{"compound": "hawleyite (CdS)", "method": "revPBE+D3", "atomic volume [Å³ per atom]": 24.6, "experiment": "volume 24.81 Å³/atom (diffraction)"}